Relaxed structures from a DFT study of interstitial B in GaP (F-43m)

They can include metastable forms and reference structures, such as a clean host or a free molecule. Learned potentials proposed many of the starting structures, and made any amorphous part.

A periodic cell (BGa64P64, charge -2, atomic moments summing to 0.5 μB), relaxed in r2SCAN with forces of up to 0.10 eV/Å left:
129
Lattice="-10.904 0 10.904 0 10.904 10.904 -10.904 10.904 0" pbc="T T T"
Ga -10.958 10.852 0.253
Ga -5.437 2.72 2.719
Ga -8.411 10.88 2.739
P -4.06 4.089 4.062
P -6.805 6.815 4.071
P -12.246 12.254 4.058
P -9.584 9.437 4.163
Ga -5.424 5.466 5.408
Ga -10.932 10.878 5.442
Ga -13.567 13.612 5.385
Ga -8.164 2.726 5.456
Ga -8.179 8.138 5.466
P -14.898 12.254 6.719
P -6.775 4.111 6.772
P -9.543 6.799 6.813
P -4.068 6.823 6.792
P -12.277 9.52 6.824
P -6.814 9.534 6.797
P -9.547 12.253 6.794
P -12.24 14.991 6.78
Ga -5.29 2.758 8.012
Ga -8.154 5.476 8.135
Ga -2.683 5.462 8.143
Ga -10.884 2.681 8.233
Ga -16.361 8.176 8.183
Ga -10.907 8.163 8.176
Ga -5.436 8.189 8.156
Ga -13.636 10.89 8.177
Ga -8.178 10.901 8.16
Ga -10.898 13.623 8.159
Ga -19.076 10.945 8.25
P -17.509 12.354 9.327
P -9.522 4.16 9.483
P -12.264 6.803 9.546
P -6.794 6.825 9.52
P -9.537 9.534 9.53
P -4.08 9.533 9.533
P -12.265 12.262 9.53
P -6.812 12.256 9.535
P -14.952 15.014 9.496
P -9.543 14.987 9.535
P -12.253 17.715 9.524
P -15.01 9.548 9.552
Ga -7.835 3.037 10.619
Ga -13.598 2.717 10.906
Ga -10.897 5.441 10.909
Ga -5.399 5.485 10.878
Ga -19.087 8.21 10.903
Ga -13.637 8.176 10.892
Ga -8.167 8.175 10.893
Ga -16.423 10.943 10.889
Ga -10.903 10.899 10.896
Ga -5.439 10.9 10.901
Ga -13.634 13.632 10.888
Ga -8.173 13.629 10.897
Ga -10.903 16.357 10.904
Ga -13.663 19.026 10.893
P -19.455 11.995 11.318
P -15.001 12.267 12.247
P -12.219 4.054 12.277
P -14.983 6.806 12.262
P -9.534 6.821 12.259
P -12.267 9.539 12.26
P -6.806 9.534 12.264
P -17.759 9.572 12.294
P -9.536 12.26 12.261
P -4.075 12.252 12.27
P -12.269 14.984 12.263
P -6.812 14.987 12.267
P -17.63 15.095 12.271
P -14.991 17.701 12.273
P -9.544 17.719 12.265
P -12.381 20.316 12.306
B -20.8 11.939 12.562
Ga -21.7 13.463 13.517
Ga -13.592 5.437 13.59
Ga -8.183 5.451 13.629
Ga -16.38 8.189 13.58
Ga -10.898 8.18 13.625
Ga -13.641 10.906 13.62
Ga -8.171 10.899 13.63
Ga -16.396 13.592 13.614
Ga -10.903 13.624 13.629
Ga -13.65 16.32 13.642
Ga -8.181 16.358 13.626
Ga -16.356 19.067 13.634
Ga -10.941 19.034 13.654
Ga -13.634 21.777 13.655
P -17.789 12.225 14.943
P -20.457 14.96 14.939
P -12.257 6.813 14.98
P -15.002 9.535 14.973
P -9.534 9.54 14.995
P -12.265 12.258 14.991
P -6.805 12.261 14.992
P -15.017 14.953 14.994
P -9.537 14.983 14.994
P -17.723 17.712 14.997
P -12.287 17.661 15.02
P -15.008 20.422 15.009
Ga -13.614 8.195 16.338
Ga -16.384 10.913 16.312
Ga -19.089 13.627 16.321
Ga -21.769 16.344 16.315
Ga -10.896 10.905 16.367
Ga -13.634 13.615 16.366
Ga -16.361 16.339 16.357
Ga -10.912 16.316 16.382
Ga -19.071 19.083 16.369
Ga -13.639 19.057 16.366
Ga -16.359 21.793 16.366
P -12.251 9.534 17.726
P -14.998 12.239 17.715
P -9.524 12.267 17.728
P -17.729 14.974 17.714
P -20.444 17.714 17.711
P -15.002 17.698 17.73
P -17.733 20.454 17.743
P -12.261 14.95 17.755
Ga -13.597 10.913 19.102
Ga -16.35 13.622 19.072
Ga -13.63 16.338 19.09
Ga -19.078 16.356 19.076
Ga -21.762 19.098 19.111
P -12.227 12.212 20.513
P -14.991 14.973 20.454
P -17.728 17.717 20.452
P -20.48 20.486 20.495
Ga -16.352 16.355 21.802

A periodic cell (BGa64P64, charge +2, atomic moments summing to 0.6 μB), relaxed in r2SCAN with forces of up to 0.17 eV/Å left:
129
Lattice="-10.904 0 10.904 0 10.904 10.904 -10.904 10.904 0" pbc="T T T"
Ga -5.445 5.445 0.014
Ga -8.183 8.183 0.012
Ga -2.709 0.016 2.708
Ga -5.445 2.728 2.727
Ga -8.182 5.449 2.732
Ga -10.904 8.182 2.727
Ga -5.452 8.178 2.73
Ga -8.18 10.907 2.726
Ga -10.902 13.63 2.731
P -4.082 4.082 4.088
P -6.818 6.811 4.088
P -9.548 9.545 4.087
P -12.267 12.266 4.095
Ga -5.455 5.443 5.441
Ga -8.187 8.174 5.44
Ga -10.9 10.905 5.455
Ga -13.628 13.633 5.457
Ga -8.178 13.629 5.454
Ga -10.905 16.355 5.455
Ga -13.564 8.152 5.574
Ga -16.371 10.968 5.579
P -6.813 4.066 6.795
P -9.559 6.814 6.796
P -4.082 6.807 6.791
P -6.823 9.548 6.789
P -9.544 12.271 6.817
P -12.262 14.99 6.817
P -12.235 9.563 6.87
P -14.965 12.298 6.875
Ga -8.21 5.417 8.117
Ga -5.454 8.177 8.117
Ga -8.195 0.016 8.209
Ga -10.905 2.725 8.182
Ga -5.467 2.731 8.193
Ga -13.609 5.431 8.209
Ga -2.727 5.455 8.162
Ga -16.353 8.176 8.23
Ga -10.896 8.158 8.193
Ga -0.007 8.191 8.193
Ga -13.617 10.913 8.229
Ga -8.175 10.903 8.16
Ga -10.903 13.631 8.187
Ga -5.433 13.62 8.193
Ga -8.188 16.342 8.227
P -6.839 6.791 9.444
P -4.066 9.561 9.442
P -9.54 4.087 9.535
P -9.549 9.556 9.53
P -6.831 12.274 9.531
P -14.978 14.981 9.529
P -12.256 17.704 9.53
P -12.256 6.807 9.558
P -14.986 9.544 9.572
P -17.725 12.275 9.558
P -12.252 12.281 9.577
P -9.555 14.979 9.579
Ga -5.537 5.388 10.781
Ga -8.243 8.089 10.785
Ga -2.662 8.263 10.78
Ga -5.361 10.969 10.782
Ga -10.906 0.009 10.908
Ga -13.618 2.723 10.907
Ga -8.19 2.727 10.908
Ga -10.901 5.437 10.907
Ga -13.622 8.17 10.918
Ga -16.362 10.91 10.917
Ga -10.9 10.898 10.928
Ga -13.634 13.634 10.928
Ga -8.173 13.626 10.928
Ga -10.909 16.36 10.928
P -6.727 9.453 12.093
P -15.063 17.788 12.068
P -12.261 4.082 12.272
P -14.991 6.812 12.276
P -9.535 6.813 12.267
B -5.443 8.168 12.348
P -17.72 9.542 12.275
P -12.262 9.538 12.281
P -9.502 12.227 12.292
P -20.45 12.269 12.273
P -14.995 12.271 12.28
P -4.09 12.26 12.267
P -17.717 14.999 12.265
P -12.307 15.031 12.294
P -6.813 14.989 12.281
P -9.544 17.72 12.279
P -12.274 20.441 12.267
Ga -13.626 5.449 13.628
Ga -8.186 5.443 13.614
Ga -10.904 8.171 13.631
Ga -13.628 10.907 13.636
Ga -16.361 13.631 13.631
Ga -10.905 13.631 13.638
Ga -8.15 10.878 13.705
Ga -13.668 16.396 13.687
Ga -16.377 19.099 14.403
P -12.26 6.809 14.992
P -14.99 9.542 14.992
P -9.525 9.506 15.011
P -17.723 12.274 14.991
P -12.261 12.269 14.992
P -6.781 12.254 15.011
P -20.439 14.997 14.995
P -15.019 15.006 15.007
P -9.544 14.986 14.994
P -12.278 17.744 15.007
P -17.834 17.602 15.217
P -14.873 20.561 15.205
Ga -13.622 8.181 16.346
Ga -16.352 10.912 16.344
Ga -13.619 13.64 16.349
Ga -10.891 10.915 16.35
Ga -8.189 13.618 16.352
Ga -10.913 16.344 16.351
Ga -16.331 16.288 16.482
Ga -19.147 19.095 16.489
P -12.244 9.539 17.697
P -14.992 12.284 17.698
P -9.542 12.267 17.725
P -12.265 14.989 17.721
P -17.74 14.957 17.776
P -20.48 17.692 17.78
P -14.984 17.71 17.78
P -17.722 20.448 17.779
Ga -13.594 10.936 19.019
P -12.267 12.265 20.44
P -14.986 14.982 20.462
P -17.722 17.712 20.474
P -20.454 20.449 20.462

A periodic cell (BGa27P27, charge +3), relaxed in r2SCAN with forces of up to 0.29 eV/Å left:
55
Lattice="-8.178 0 8.178 0 8.178 8.178 -8.178 8.178 0" pbc="T T T"
B -6.398 5.345 2.721
Ga -5.353 2.647 2.858
P -6.686 6.639 3.954
P -9.535 9.55 4.038
P -3.998 4.096 4.114
Ga -8.161 2.728 5.482
Ga -13.604 8.184 5.472
Ga -10.86 10.885 5.481
Ga -5.345 5.35 5.567
Ga -8.355 8.319 5.577
P -6.807 4.073 6.842
P -9.518 6.764 6.816
P -4.095 6.862 6.819
P -12.238 9.546 6.821
P -6.805 9.548 6.826
P -9.542 12.333 6.804
Ga -13.524 5.592 8.121
Ga -10.834 8.221 8.147
Ga -8.349 10.822 8.068
Ga -8.166 0.04 8.161
Ga -10.88 2.755 8.193
Ga -8.139 5.449 8.212
Ga -2.792 5.446 8.167
Ga -5.473 8.175 8.213
Ga -13.608 10.898 8.184
P -9.519 4.098 9.548
P -12.153 6.858 9.526
P -14.995 9.55 9.531
P -4.098 9.572 9.521
P -12.28 12.267 9.549
P -9.64 15.074 9.463
P -6.808 6.819 9.564
P -9.521 9.545 9.595
P -6.723 12.303 9.621
Ga -13.518 8.275 10.787
Ga -8.146 2.755 10.894
Ga -10.832 5.481 10.914
Ga -8.142 8.177 10.933
Ga -2.791 8.204 10.913
Ga -10.966 10.886 10.898
Ga -13.632 13.632 10.912
Ga -8.652 13.684 10.959
P -9.518 6.846 12.292
P -12.283 9.537 12.306
P -6.809 9.541 12.309
P -14.993 12.28 12.271
P -12.279 14.995 12.272
P -9.652 12.194 12.352
Ga -8.146 5.485 13.617
Ga -10.884 8.198 13.637
Ga -13.648 10.938 13.625
Ga -10.971 13.643 13.661
P -9.545 9.562 15.003
P -12.287 12.256 15.027
P -14.996 15.021 15.004

A periodic cell (BGa27P27, charge +1), relaxed in r2SCAN with forces of up to 0.17 eV/Å left:
55
Lattice="-8.178 0 8.178 0 8.178 8.178 -8.178 8.178 0" pbc="T T T"
Ga -8.186 8.176 0.013
Ga -5.448 5.441 0.106
Ga -5.451 2.733 2.732
Ga -8.175 5.456 2.734
Ga -2.733 5.452 2.732
Ga -10.895 8.174 2.723
Ga -5.459 8.177 2.735
Ga -8.178 10.892 2.731
P -4.09 4.089 4.093
P -6.815 6.813 4.095
P -9.544 9.538 4.104
Ga -5.453 0.116 5.456
Ga -8.176 2.732 5.457
Ga -2.732 2.733 5.453
Ga -10.8 5.441 5.461
Ga -0.118 5.444 5.455
Ga -5.453 5.454 5.453
Ga -8.174 8.178 5.45
Ga -2.734 8.18 5.459
Ga -5.449 10.813 5.46
P -6.815 4.091 6.815
P -9.525 6.83 6.828
P -4.092 6.814 6.815
P -6.827 9.528 6.83
P -12.251 9.56 6.835
P -9.566 12.251 6.837
Ga -5.457 2.733 8.174
Ga -8.175 5.451 8.175
Ga -2.734 5.458 8.176
Ga -10.903 8.18 8.182
Ga -5.448 8.178 8.175
Ga -8.181 10.905 8.181
Ga -2.725 10.894 8.183
P -9.54 4.105 9.547
P -6.829 6.831 9.527
P -14.981 9.538 9.544
P -9.543 9.542 9.544
P -4.102 9.537 9.547
P -12.252 12.25 9.522
P -9.541 14.983 9.545
P -12.258 6.831 9.559
P -6.832 12.253 9.562
Ga -5.453 5.445 10.793
Ga -8.183 8.181 10.904
Ga -10.904 10.906 10.906
P -9.56 6.831 12.259
P -12.258 9.528 12.257
P -6.833 9.559 12.253
P -9.522 12.254 12.256
P -14.91 12.345 12.356
P -12.376 14.862 12.383
B -13.658 13.693 13.606
P -12.33 12.327 14.932
P -14.884 14.863 14.887
P -9.539 9.537 14.985

A periodic cell (BGa27P27, charge +1), relaxed in r2SCAN with forces of up to 0.18 eV/Å left:
55
Lattice="-8.178 0 8.178 0 8.178 8.178 -8.178 8.178 0" pbc="T T T"
Ga -5.484 2.765 2.746
P -4.069 4.095 4.091
P -6.825 6.817 4.056
P -9.535 9.513 4.051
Ga -5.483 5.434 5.423
Ga -2.839 8.148 5.389
Ga -8.178 8.175 5.44
Ga -13.497 8.254 5.428
Ga -5.503 10.913 5.433
Ga -10.818 10.952 5.42
Ga -8.174 2.711 5.471
Ga -10.902 5.454 5.454
P -6.809 4.065 6.818
P -9.521 6.8 6.803
P -4.157 6.805 6.803
P -12.139 9.57 6.796
P -6.841 9.551 6.808
P -9.518 12.321 6.841
Ga -2.867 5.375 8.146
Ga -13.527 10.918 8.104
Ga -8.169 5.444 8.17
B -15.308 8.132 8.165
Ga -0.903 8.115 8.216
Ga -10.831 8.184 8.183
Ga -5.496 8.188 8.177
Ga -8.173 10.925 8.186
Ga -2.846 10.978 8.2
Ga -13.521 5.44 8.251
P -14.804 9.446 9.403
P -9.531 4.059 9.513
P -6.832 6.812 9.546
P -6.821 12.312 9.537
P -12.147 6.794 9.569
P -9.509 9.558 9.563
P -4.158 9.564 9.55
P -12.312 12.231 9.568
P -9.877 14.848 9.706
Ga -8.177 2.629 10.801
Ga -10.821 5.422 10.945
Ga -5.497 5.438 10.907
Ga -13.545 8.106 10.907
Ga -8.16 8.193 10.924
Ga -10.9 10.902 10.904
Ga -8.207 13.642 10.898
Ga -2.879 8.215 10.986
P -12.314 9.562 12.238
P -15.051 12.254 12.25
P -9.516 6.841 12.307
P -6.798 9.544 12.301
P -9.54 12.251 12.283
P -12.31 14.959 12.288
Ga -16.304 13.728 13.717
P -9.789 9.653 14.895
P -12.316 12.287 14.959
P -14.729 15.101 15.059

A periodic cell (BGa64P64, charge +1), relaxed in r2SCAN:
129
Lattice="-10.904 0 10.904 0 10.904 10.904 -10.904 10.904 0" pbc="T T T"
Ga -5.468 5.466 0.012
Ga -2.702 5.429 2.733
Ga -8.191 5.469 2.733
P -4.089 4.087 4.085
P -6.804 6.814 4.088
P -9.54 9.549 4.062
P -12.269 12.238 4.052
Ga -2.698 2.734 5.423
Ga -8.189 8.168 5.435
Ga -10.906 10.899 5.439
Ga -5.469 10.886 5.433
Ga -8.203 13.628 5.437
Ga -5.466 0.012 5.463
Ga -8.186 2.736 5.461
Ga -5.446 5.452 5.452
Ga -2.699 8.17 5.475
P -6.804 4.089 6.814
P -9.544 6.809 6.808
P -4.086 6.818 6.816
P -12.262 9.535 6.803
P -6.838 9.535 6.796
P -14.958 12.27 6.784
P -9.553 12.262 6.805
P -12.257 14.999 6.807
Ga -2.852 10.879 8.102
Ga -18.933 10.971 8.123
Ga -16.275 13.667 8.14
Ga -10.895 2.706 8.197
Ga -8.186 5.441 8.168
Ga -2.693 5.483 8.17
Ga -16.338 8.178 8.178
Ga -10.905 8.172 8.171
Ga -5.492 8.158 8.155
Ga -13.614 10.908 8.165
Ga -8.191 10.9 8.169
Ga -10.902 13.634 8.173
Ga -5.496 13.64 8.161
Ga -8.198 16.364 8.175
P -9.531 4.068 9.549
P -12.261 6.802 9.535
P -6.836 6.8 9.536
P -14.96 9.531 9.53
P -9.55 9.537 9.535
P -4.157 9.528 9.525
P -17.599 12.296 9.511
P -12.258 12.269 9.537
P -6.84 12.272 9.533
P -14.955 15.022 9.535
P -9.552 15.002 9.543
P -12.259 17.76 9.565
Ga -18.951 13.672 10.836
Ga -10.903 5.441 10.898
Ga -5.469 5.433 10.887
Ga -2.873 8.09 10.875
Ga -13.614 8.165 10.905
Ga -8.191 8.172 10.899
B -20.731 10.875 10.891
Ga -16.287 10.906 10.899
Ga -10.904 10.903 10.904
Ga -5.497 10.903 10.903
Ga -0.873 10.861 10.936
Ga -13.612 13.642 10.898
Ga -8.191 13.637 10.905
Ga -2.859 13.708 10.925
Ga -10.905 16.368 10.907
Ga -18.956 8.141 10.967
P -20.216 12.176 12.145
P -12.266 4.057 12.243
P -14.962 6.788 12.268
P -9.551 6.806 12.263
P -17.604 9.518 12.289
P -12.261 9.536 12.269
P -6.838 9.532 12.273
P -14.957 12.275 12.274
P -9.549 12.272 12.269
P -4.16 12.282 12.277
P -17.703 15.002 12.279
P -12.26 15.003 12.271
P -6.84 15.011 12.27
P -15.058 17.668 12.286
P -9.54 17.748 12.256
P -12.587 20.301 12.42
Ga -21.802 13.519 13.518
Ga -8.203 5.436 13.627
Ga -10.902 8.175 13.632
Ga -5.496 8.158 13.641
Ga -13.612 10.902 13.641
Ga -8.191 10.907 13.634
Ga -16.338 13.626 13.625
Ga -10.905 13.635 13.635
Ga -5.496 13.653 13.648
Ga -13.631 16.355 13.633
Ga -10.914 19.091 13.622
Ga -16.285 8.145 13.661
Ga -18.965 10.839 13.66
Ga -2.883 10.93 13.719
P -20.479 14.935 14.937
P -12.257 6.808 14.996
P -14.961 9.537 15.017
P -9.549 9.543 15
P -17.709 12.278 14.997
P -12.259 12.271 15.006
P -6.836 12.27 15.006
P -14.991 14.993 14.995
P -9.545 14.999 14.997
P -17.754 17.696 15.005
P -12.265 17.717 14.993
P -15.061 20.417 15.038
Ga -8.197 8.174 16.362
Ga -10.901 10.908 16.367
Ga -13.631 13.632 16.357
Ga -10.911 16.348 16.362
Ga -21.797 16.354 16.352
Ga -16.36 16.355 16.355
Ga -13.631 19.078 16.356
P -12.262 9.561 17.749
P -15.054 12.284 17.676
P -9.528 12.257 17.74
P -17.752 15.004 17.7
P -12.262 14.975 17.735
P -14.989 17.712 17.716
P -17.695 20.427 17.697
P -20.471 17.764 17.764
Ga -13.631 16.353 19.079
Ga -21.781 19.189 19.182
P -12.53 12.377 20.341
P -15.057 15.032 20.42
P -17.706 17.707 20.431
P -20.18 20.544 20.508

A periodic cell (BGa27P27, charge -1), relaxed in r2SCAN with forces of up to 0.23 eV/Å left:
55
Lattice="-8.178 0 8.178 0 8.178 8.178 -8.178 8.178 0" pbc="T T T"
Ga -2.719 2.721 0.013
Ga -5.456 8.154 2.8
Ga -8.379 10.993 3.031
P -4.112 4.109 4.065
P -6.853 6.785 4.074
P -9.641 9.471 4.148
Ga -2.728 2.754 5.415
Ga -5.463 5.472 5.444
Ga -0.028 5.524 5.514
Ga -8.192 8.154 5.459
P -12.176 9.493 6.658
P -6.807 4.08 6.761
P -9.535 6.753 6.824
P -4.074 6.802 6.818
P -6.822 9.528 6.801
P -9.565 12.286 6.814
Ga -5.439 2.559 7.937
Ga -10.897 8.176 8.127
Ga -8.199 10.902 8.149
Ga -8.148 5.401 8.189
Ga -16.251 8.224 8.211
Ga -5.461 8.155 8.162
Ga -10.933 13.593 8.218
B -14.848 9.462 8.938
P -6.823 6.8 9.541
P -12.317 6.861 9.503
P -9.552 9.529 9.516
P -4.102 9.523 9.53
P -12.336 12.165 9.459
P -6.837 12.264 9.522
P -9.532 15.006 9.497
P -9.551 4.083 9.584
P -14.552 10.239 10.537
Ga -10.946 5.494 10.878
Ga -2.751 8.127 10.872
Ga -8.197 8.173 10.895
Ga -10.958 10.877 10.876
Ga -5.464 10.905 10.882
Ga -13.665 13.537 10.856
Ga -8.224 13.624 10.875
P -6.816 9.53 12.247
P -9.566 12.232 12.228
P -12.288 14.921 12.207
P -9.562 6.819 12.268
P -12.203 9.502 12.348
P -15.039 12.38 12.384
Ga -5.444 8.13 13.573
Ga -13.633 10.913 13.626
Ga -8.196 10.898 13.612
Ga -10.91 13.608 13.603
Ga -10.857 8.189 13.684
P -9.511 9.546 15.031
P -12.261 12.265 15.005
P -14.999 15.011 14.981
Ga -13.659 13.636 16.327

A periodic cell (BGa64P64, charge -1), relaxed in r2SCAN:
129
Lattice="-10.904 0 10.904 0 10.904 10.904 -10.904 10.904 0" pbc="T T T"
Ga -2.704 2.706 0.006
Ga -5.447 2.726 2.729
Ga -8.179 5.459 2.725
Ga -8.137 10.856 2.888
Ga -11.074 13.698 3.021
P -4.089 4.095 4.091
P -6.813 6.827 4.083
P -9.57 9.499 4.117
P -12.376 12.212 4.178
Ga -10.901 5.457 5.448
Ga -5.45 5.463 5.448
Ga -8.173 2.724 5.458
Ga -2.759 2.735 5.487
Ga -0.01 5.53 5.538
Ga -8.175 8.175 5.461
Ga -10.912 10.894 5.471
Ga -5.394 10.902 5.513
P -6.802 4.096 6.805
P -9.536 6.821 6.808
P -4.086 6.818 6.818
P -12.268 9.521 6.835
P -6.802 9.533 6.827
P -14.977 12.253 6.804
P -9.541 12.266 6.815
P -12.279 15.008 6.832
Ga -5.386 2.739 8.122
Ga -8.164 5.478 8.158
Ga -10.904 8.157 8.192
Ga -5.447 8.172 8.192
Ga -13.631 10.896 8.184
Ga -8.177 10.898 8.175
Ga -10.908 13.633 8.173
Ga -13.633 16.363 8.194
P -17.596 12.232 9.388
P -9.534 4.121 9.467
P -6.797 6.803 9.548
P -14.991 9.528 9.546
P -9.536 9.53 9.546
P -4.079 9.54 9.544
P -12.265 12.264 9.54
P -6.813 12.264 9.54
P -14.988 15 9.54
P -9.541 14.994 9.54
P -12.266 17.73 9.542
P -12.254 6.779 9.56
Ga -8.166 2.603 10.627
Ga -10.826 0.046 10.871
Ga -10.872 5.409 10.921
Ga -16.345 5.46 10.911
Ga -13.624 8.163 10.898
Ga -8.168 8.161 10.904
Ga -16.351 10.919 10.888
Ga -10.904 10.898 10.903
Ga -5.45 10.897 10.901
Ga -13.632 13.632 10.897
Ga -8.177 13.63 10.902
Ga -16.378 16.307 10.934
Ga -10.908 16.361 10.9
Ga -13.618 19.093 10.92
B -20.347 12.235 11.58
P -17.791 14.896 12.19
P -14.993 17.707 12.248
P -12.238 20.48 12.238
P -12.255 4.058 12.306
P -14.994 6.828 12.281
P -9.533 6.8 12.273
P -12.266 9.532 12.266
P -6.809 9.531 12.27
P -17.753 9.583 12.262
P -14.991 12.268 12.263
P -9.539 12.263 12.268
P -4.091 12.262 12.267
P -12.268 14.993 12.266
P -6.812 14.995 12.268
P -9.542 17.724 12.262
P -19.978 12.9 13.227
Ga -13.624 5.452 13.632
Ga -16.374 8.21 13.619
Ga -10.902 8.168 13.632
Ga -13.632 10.902 13.627
Ga -8.173 10.898 13.631
Ga -2.74 10.876 13.611
Ga -16.396 13.619 13.607
Ga -10.906 13.63 13.63
Ga -19.098 16.277 13.606
Ga -13.641 16.356 13.628
Ga -16.353 19.053 13.625
Ga -10.926 19.086 13.611
P -12.27 6.821 15.007
P -14.992 9.544 14.999
P -9.538 9.533 14.993
P -12.265 12.26 14.992
P -6.81 12.264 14.995
P -15.007 14.978 14.972
P -9.536 14.99 14.992
P -17.727 17.677 14.961
P -12.27 17.715 14.986
P -14.997 20.423 14.983
P -17.63 12.242 15.088
P -20.482 15.1 15.119
Ga -13.635 13.632 16.345
Ga -16.355 16.348 16.347
Ga -19.069 19.054 16.331
Ga -16.344 21.799 16.347
Ga -13.633 8.183 16.355
Ga -10.901 10.899 16.362
Ga -19.079 13.637 16.357
Ga -13.63 19.076 16.357
P -12.27 9.539 17.72
P -9.535 12.261 17.719
P -17.712 14.996 17.735
P -12.268 14.992 17.701
P -14.992 17.707 17.718
P -17.707 20.419 17.685
P -14.961 12.281 17.75
P -20.429 17.755 17.755
Ga -10.9 8.184 19.084
Ga -13.619 10.911 19.091
Ga -16.344 13.637 19.093
Ga -10.913 13.631 19.072
Ga -13.625 16.347 19.081
Ga -19.075 16.364 19.09
Ga -16.353 19.078 19.077
Ga -19.062 21.777 19.051
P -12.267 12.26 20.429
P -20.447 20.429 20.402
P -14.978 14.991 20.465
P -17.711 17.725 20.457
Ga -19.098 19.099 21.793

A periodic cell (BGa27P27, charge -2, atomic moments summing to 0.5 μB), relaxed in r2SCAN with forces of up to 0.18 eV/Å left:
55
Lattice="-8.178 0 8.178 0 8.178 8.178 -8.178 8.178 0" pbc="T T T"
Ga -0.117 2.655 2.761
Ga -8.093 5.446 2.754
Ga -2.75 5.434 2.75
P -4.095 4.062 4.131
P -6.782 6.842 4.146
P -9.63 9.428 4.117
Ga -8.078 2.718 5.517
Ga -10.762 5.472 5.515
Ga -5.424 5.466 5.504
Ga -8.121 8.249 5.54
Ga -2.749 8.208 5.502
Ga -10.92 10.848 5.494
Ga -0.125 5.456 5.559
P -9.497 6.855 6.839
P -6.688 9.597 6.753
P -6.768 4.111 6.906
P -4.08 6.824 6.89
P -12.314 9.517 6.853
P -9.603 12.23 6.901
Ga -8.101 10.821 8.108
Ga -8.213 5.472 8.213
Ga -16.287 8.194 8.209
Ga -10.897 8.178 8.175
Ga -5.555 8.179 8.188
Ga -2.77 10.874 8.17
Ga -10.858 13.639 8.243
Ga -13.57 11.034 8.379
P -9.591 4.059 9.546
P -12.269 6.811 9.548
P -9.454 9.482 9.496
P -4.1 9.482 9.546
P -6.792 12.23 9.525
P -6.909 6.829 9.588
P -14.973 9.567 9.61
P -9.46 14.996 9.563
P -12.007 12.324 9.749
Ga -6.429 4.862 10.77
Ga -13.591 8.193 10.946
Ga -8.201 8.166 10.933
Ga -10.685 10.812 10.889
Ga -5.434 10.877 10.908
Ga -10.924 16.269 10.908
B -12.664 13.099 11.359
P -12.175 9.569 12.228
P -12.163 14.769 12.187
P -9.583 6.817 12.311
P -6.782 9.495 12.289
P -9.415 12.24 12.312
P -15.425 11.874 12.739
Ga -13.096 11.666 12.856
Ga -13.576 16.226 13.556
P -9.5 9.54 15.026
P -12.216 12.3 14.971
P -14.987 14.969 14.99
Ga -13.606 13.607 16.342

A periodic cell (BGa27P27, atomic moments summing to 0.5 μB), relaxed in r2SCAN with forces of up to 0.29 eV/Å left:
55
Lattice="-8.178 0 8.178 0 8.178 8.178 -8.178 8.178 0" pbc="T T T"
B -6.58 7.872 2.509
Ga -5.461 2.757 2.705
Ga -0.045 2.727 2.763
P -4.111 4.159 4.046
P -7.097 6.905 4.007
P -9.637 9.584 4.096
Ga -5.542 5.557 5.345
Ga -8.161 2.727 5.468
Ga -2.794 2.79 5.453
Ga -13.621 8.182 5.459
Ga -8.285 8.234 5.455
P -6.773 4.063 6.824
P -9.491 6.783 6.779
P -4.122 6.842 6.754
P -12.256 9.535 6.835
P -6.833 9.554 6.773
P -9.551 12.288 6.803
Ga -2.793 5.452 8.13
Ga -10.731 8.231 8.068
Ga -5.469 8.202 8.142
Ga -8.146 5.429 8.168
Ga -13.601 5.509 8.213
Ga -0.059 8.144 8.18
Ga -8.13 10.966 8.152
Ga -13.64 10.797 8.28
P -11.888 6.695 9.346
P -9.494 4.041 9.52
P -6.794 6.811 9.522
P -9.463 9.577 9.513
P -4.115 9.56 9.517
P -12.27 12.246 9.542
P -9.632 14.972 9.513
P -6.812 12.334 9.55
P -15.143 9.425 9.666
Ga -12.832 8.068 10.835
Ga -10.761 5.389 10.916
Ga -8.13 8.196 10.886
Ga -2.767 8.19 10.886
Ga -10.812 10.954 10.867
Ga -13.628 13.624 10.902
Ga -8.293 13.606 10.877
P -9.467 6.816 12.267
P -12.076 9.623 12.293
P -6.789 9.558 12.271
P -9.54 12.249 12.295
P -14.993 12.256 12.262
P -12.272 14.989 12.268
Ga -10.826 8.166 13.649
Ga -13.625 10.885 13.593
Ga -10.913 13.623 13.627
Ga -16.312 13.634 13.657
P -9.526 9.545 15.004
P -12.285 12.259 14.976
P -14.976 15.016 15.025
Ga -10.914 10.91 16.337

A periodic cell (BGa27P27, charge +2, atomic moments summing to 0.5 μB), relaxed in r2SCAN with forces of up to 0.34 eV/Å left:
55
Lattice="-8.178 0 8.178 0 8.178 8.178 -8.178 8.178 0" pbc="T T T"
Ga -2.715 2.716 0.002
Ga -2.716 0.003 2.712
Ga -5.506 8.174 2.729
P -4.081 4.084 4.071
P -6.819 6.78 4.073
P -9.532 9.534 4.076
Ga -2.697 2.739 5.414
Ga -5.429 5.456 5.434
Ga -8.082 8.239 5.378
Ga -2.712 8.166 5.454
P -12.35 9.601 6.724
P -6.815 4.087 6.768
P -4.076 6.802 6.801
P -6.753 9.535 6.806
P -9.545 12.265 6.797
P -9.411 6.848 6.856
B -9.077 8.152 8.128
Ga -8.103 10.959 8.086
Ga -5.503 2.74 8.164
Ga -8.075 5.376 8.243
Ga -2.714 5.457 8.162
Ga -11.33 8.23 8.216
Ga -5.41 8.165 8.175
Ga -0.012 8.175 8.17
Ga -5.511 13.597 8.156
P -9.453 9.42 9.431
P -9.528 4.08 9.535
P -15.002 9.533 9.524
P -4.076 9.539 9.54
P -12.268 12.251 9.494
P -9.548 14.991 9.529
P -12.358 6.739 9.589
P -6.746 6.79 9.559
P -6.833 12.252 9.556
Ga -10.88 5.434 10.898
Ga -16.343 10.898 10.898
Ga -5.436 10.902 10.885
Ga -13.592 13.591 10.92
Ga -8.204 13.633 10.884
Ga -8.096 8.09 10.97
Ga -11.034 10.964 10.975
P -6.824 9.565 12.248
P -9.541 6.794 12.266
P -12.274 9.494 12.262
P -14.977 12.251 12.259
P -9.546 12.266 12.274
P -12.271 15.017 12.26
Ga -5.51 8.157 13.598
Ga -13.602 10.907 13.608
Ga -8.201 10.887 13.631
Ga -16.342 13.613 13.616
Ga -10.999 13.608 13.616
P -9.548 9.533 14.99
P -12.272 12.252 15.016
P -15.012 14.985 14.986
